Simulation summary

Compound	Symmetry	System	Functional	Result	observed
Ca4Ir2TiPtN4	Fmmm	-	PET-OMat-S (machine-learned potential)	K_0 110 GPa	-
C6H8N10O10	P-1	biaxially strained by -1.6% in the (010) plane	HSE06+D3	volume per atom 9.9 Å³/atom	unstrained C6H8N10O10 (P-1): volume 10.11 Å³/atom (173 K, diffraction)
PtSn4S8Se2	P3m1	-	rev-vdW-DF2	volume per atom 22.6 Å³/atom	-
BeZnTe2	Cm	-	MACE-MPA-0 (machine-learned potential)	ΔE vs. Pna21 order 27.23 meV per atom	-
HgMoO4	P2/c	-	TPSS	volume per atom 13.4 Å³/atom	HgMoO4 (C2/c): volume 13.58 Å³/atom (diffraction)
YTiPd6	Pmm2	-	r2SCAN meta-GGA	E_f -0.70 eV/atom	-
Ti3C2Si MAX phase	-	pressure: 3 GPa	r2SCAN meta-GGA	relative volume change -1.489 %	-
Mg3Al2P4	C2/c	pressure: 1.5 GPa	GGA-PBEsol	optical transition energy (median) 4.221 eV	-
Ba3GeS4	P4/mmm	-	r2SCAN meta-GGA	crystallographic density D_x 4.186 g/cc; average distance from each atom to its closest neighbor 2.965 Å; a-axis length 4.428 Å; length of lattice vector c 12.40 Å; mean bond length between the Ge site and its 6 nearest neighbours 3.041 Å	-
NaLiZnS2	P3m1	-	HSE06 hybrid DFT	calculated E_g 3.04 eV	NaLiZnS2 (alloy, P-3m1): band gap 3.41 eV (UV-Vis transmission)
Ti4Rh4Bi3As	P-43m	-	revTPSS	strong optical absorption onset E_onset at 10 μm⁻¹ 1.563 eV; optical reflectance for 589 nm light 63.73 %; refractive index n (λ = 589 nm) 5.414; k at 589 nm 4.310; refractive index n (λ = 193 nm) 1.355; k at 193 nm 1.754	-
Mg4CdZnS6	P2/m	-	GGA-PBEsol	total (electronic + ionic) dielectric constant 24.7	-
Mg3BeN2O	P4/mmm	-	LDA (VWN)	calculated direct band gap 1.492 eV	-
UPtSn	F-43m	-	DFT-LDA	E_f -0.34 eV/atom	-
La2RhIn4Pb2	I4/mmm	-	rMS-RPBEl	average DOS within approximately ±0.2 eV of the Fermi level 0.406 states/eV per atom	-
Mg3TaS4	Cmmm	-	r2SCAN meta-GGA	crystallographic density D_x 4.694 g/cc; average distance from each atom to its closest neighbor 2.554 Å; a-axis length 7.460 Å; length of lattice vector b 10.38 Å; length of lattice vector c 3.492 Å; mean bond length between the S site and its 6 nearest neighbours 2.568 Å	-